Simulation summary

trigonal CsGeO₆Cl (P312) | MACE-MPA-0 (machine-learned potential) | average volume per atom 16.0 Å^3/atom
C18H10Cl2O2S2 (P-1) | r2SCAN+D4 | average volume per atom 11.1 Å^3/atom; vs experimental value: volume = 11.20 Å³/atom (130 K, diffraction)
triclinic C₃H₆N₈ (P1̄), at 1 GPa | r2SCAN+D3(BJ)-ATM | average volume per atom 8.0 Å^3/atom; vs experimental value: C3H6N8 (P-1) at ambient pressure: volume = 8.57 Å³/atom (150 K, diffraction)
orthorhombic InGa₃PSb₃ (Amm2), -3% biaxial strain in the (100) plane | PBEsol | average volume per atom 26.6 Å^3/atom
tetragonal Rh₂ZnPdBi₈ (I4/mmm) | HSE06 | average volume per atom 25.8 Å^3/atom
tetragonal La₂MoO₆ (I4̄2m), at 3 GPa | PBEsol | average volume per atom 15.8 Å^3/atom; vs experimental value: La2MoO6 (I-42m) at ambient pressure: volume = 14.85 Å³/atom (diffraction)
LaCuO3 (R-3c), -1% uniaxial strain along [0001] | r2SCAN | average volume per atom 11.4 Å^3/atom; vs experimental value: unstrained LaCuO3 (R-3c): volume = 11.54 Å³/atom (diffraction)
monoclinic SbGa₃Se₆ (P2₁/m) | r2SCAN+D3(BJ) | average volume per atom 25.0 Å^3/atom
tetragonal ordered Mg₀.₅Cd₀.₅S (P4/mmm), at 12 GPa | r2SCAN | average volume per atom 17.1 Å^3/atom
4H-tin(IV) sulfide (P6₃mc), -1% uniaxial strain along [11-20] | rev-vdW-DF2 | average volume per atom 23.0 Å^3/atom
tetragonal Zr₈CoNiGa₂ (P422) | HSE06 | average volume per atom 19.4 Å^3/atom
K7Au5Sb4O16 (P2) | SevenNet-0 (machine-learned potential) | average volume per atom 16.9 Å^3/atom
tetragonal HfNb₅CrN₇ (I4mm) | PBEsol | average volume per atom 10.4 Å^3/atom
monoclinic CBr4 (C2/c), at 6 GPa | HSE06+D3(BJ) | average volume per atom 22.1 Å^3/atom; vs experimental value: CBr4 (C2/c) at ambient pressure: volume = 31.88 Å³/atom (diffraction)
tetragonal Ba₃ZnAs₂O (P4/mmm) | r2SCAN | average volume per atom 33.3 Å^3/atom
orthorhombic TiPtSi₂ (Pmmm) | AM05 | average volume per atom 13.8 Å^3/atom